compound & symmetry & case & method & result \\
\hline
CoSi2 on Si, type B, 1/3 Al in plane 2, doped to 3 × 10²⁰ cm⁻³ & - & - & PBEsol interface lineup with HSE06 bulk band edges including spin-orbit coupling & electron barrier Φe 0.798 eV \\
RaBeSe2 & P21/c & - & r²SCAN+rVV10 & ΔHf -1.6 eV atom⁻¹ \\
FeCoAlSi (110) & F-43m & - & RPBE & hydrogen adsorption energy calculated with the RPBE functional -0.45 eV; RPBE Ead(CH3) 0.82 eV; RPBE ΔΔE_ads (H − CH3) -1.27 eV \\
NV⁻ in 3C-SiC at (+2, +2, −1)% strain & - & - & ΔSCF r²SCAN & zero-phonon energy E_ZPL 0.8059 eV \\
SmPd2Si2 & I4/mmm & - & r2SCAN meta-GGA & ΔHf -1.0 eV atom⁻¹ \\
Sc3SnB (310) & Pm-3m & - & r²SCAN+rVV10 & surface energy 1.9 J m-2 \\
Si, doped with 10^20.35 cm⁻³ Ga, grown at 1200 °C & - & - & our DFT code (r²SCAN) & log10 p (cm^-3) 20.35; common logarithm of the solubility per cubic centimeter 20.51; dopant supersaturation -0.0967 eV \\
Sr3PO4N & Fmm2 & compare: mixture & PBE against the same mixture & energy above the competing phase assemblage with the Perdew-Burke-Ernzerhof functional 31 meV/atom \\
1.05-µm-thick Al2AsP layer doped at 1 × 10¹⁵ cm⁻³ & - & - & VASP (mBJ) & breakdown voltage 66.5 V; Eth for electron-initiated impact ionization 3.76 eV; drift velocity of electrons at the breakdown electric field 0.671 10⁷ cm/s \\
CaCu2 (121) & Imma & - & DFT (PBE) & vacuum work function 3.2 eV \\
BaAu5 (21-31) & P6/mmm & - & r2SCAN meta-GGA & surface energy 0.8 J m-2 \\
TlCaI3 & Pnma & - & derived from our DFT code (HSE06), and from an estimate of Ce³⁺'s light (PBEsol ΔSCF and a learned potential's force constants, scaled to measurement) & band gap minus the estimated Ce³⁺ emission energy 0.55 eV \\